First-principles data

tetragonal Ca2Mg2GeSi (No. 99) / r²SCAN / highest polar longitudinal frequency: 323 cm-1
perovskite NaSbO3, at 300 K / r²SCAN / lattice thermal conductivity (a): 8.0 W/(m K) / lattice thermal conductivity (b): 8.1 W/(m K) / lattice thermal conductivity (c): 8.9 W/(m K)
orthorhombic Na3MoO3N (No. 31), free carriers (electrons) / HSE06 with spin–orbit coupling / highest power factor over relaxation time (with a coefficient of at least 100 microvolt per K, 300 K): 6.5 ×10¹⁰ W/(m K² s)
BaIn2 (Imma) / r²SCAN / highest phonon frequency: 137 cm-1 / mean phonon frequency: 88 cm-1 / Debye temperature of the mean phonon frequency: 169 K / widest phonon gap: 0 cm-1 / zero point energy: 16.4 meV/atom / isochoric specific heat at 298 K: 0.201 J/(g K)
orthorhombic AgNiAuO4 (No. 74) / r2SCAN+U / mean phonon frequency (Ag): 98 cm-1 / mean phonon frequency (Ni): 229 cm-1 / mean phonon frequency (Au): 179 cm-1 / mean phonon frequency (O): 407 cm-1
Ruddlesden-Popper Rb3Cd2Cl7, free carriers (electrons) / HSE06 with spin–orbit coupling / Seebeck coefficient at 600 K (doping 1e+18 per cm³): -498 μV/K / Seebeck coefficient at 600 K (doping 1e+19 per cm³): -302 μV/K / Seebeck coefficient at 600 K (doping 1e+20 per cm³): -121 μV/K
tetragonal Ba3SiO5 (No. 140) / r²SCAN / mean linear thermal expansion at 300 K: 18.3 ppm/K / mean Gruneisen parameter at 300 K: 2.23 / thermal pressure at 300 K: 4.4 MPa/K / zero point swelling: 0.68 % of volume / volume at 300 K: 17.01 Å³/atom / density at 300 K: 5.64 g/cm³; vs experimental value: volume = 16.62 Å³/atom (diffraction)
AuInSnS3 (Cmcm) / r²SCAN (remark: has imaginary modes; without LO-TO splitting) / top optical phonon: 345 cm-1
Ba3LaScS6 (R-3c) / r2SCAN+rVV10 / energy above hull: 0.0 meV/atom / cohesive energy: 5.54 eV/atom / density: 4.37 g/cm³
hexagonal Al3BC (No. 194) / r2SCAN with spin–orbit coupling (remark: The undoped crystal's own electrons and holes change the coefficient by 10 μV/K or more up to 10¹⁸ per cm³ at 600 K and up to 10¹⁹ at 900 K, and the second set's often at heavier doping and lower temperature too. Those values hang on the gap, and on giving electrons and holes the same relaxation time. r2SCAN usually makes a gap too narrow. HSE06 gives these bands a gap of 0.99 eV) / undoped carriers of each sign (600 K): 7.8e+16 per cm³ / undoped carriers of each sign (900 K): 1.4e+18 per cm³
LiInSi2O6 pyroxene, hole transport / r2SCAN with spin–orbit coupling (remark: The holes are so heavy that they may hop rather than move in bands, which the calculation assumes) / Seebeck coefficient at 900 K (doping 1e+18 per cm³): 844 μV/K / Seebeck coefficient at 900 K (doping 1e+19 per cm³): 646 μV/K / Seebeck coefficient at 900 K (doping 1e+20 per cm³): 448 μV/K / Seebeck coefficient at 900 K (doping 1e+21 per cm³): 252 μV/K
LaInTeO6 (P312) / r²SCAN (remark: signs depend on the cell's orientation) / Pockels coefficient (r22): 1.51 pm/V / Pockels coefficient (r41): 0.47 pm/V
MgRh6As4 (P-6m2) / r²SCAN / phonon-limited resistivity at 300 K: 78.0 μΩ cm
cubic TiFeSb (No. 216) / r²SCAN / mean linear thermal expansion at 300 K: 10.0 ppm/K / mean linear thermal expansion from 300 to 1000 K: 10.6 ppm/K / fully quasi harmonic thermal expansion at 300 K: 10.5 ppm/K / mean Gruneisen parameter at 300 K: 1.37 / thermal pressure at 300 K: 3.0 MPa/K / zero point swelling: 0.45 % of volume
tetragonal Na4SnS4 (No. 114) / r²SCAN / volume: 23.7 Å³/atom
monoclinic CdZnS2 (No. 8) / r²SCAN (remark: signs depend on the cell's orientation) / electrons' part of the Pockels coefficient (r11): -1.81 pm/V / electrons' part of the Pockels coefficient (r42): 1.44 pm/V / electrons' part of the Pockels coefficient (r23): 1.46 pm/V / electrons' part of the Pockels coefficient (r31): 1.09 pm/V / electrons' part of the Pockels coefficient (r53): 1.11 pm/V / electrons' part of the Pockels coefficient (r33): -0.96 pm/V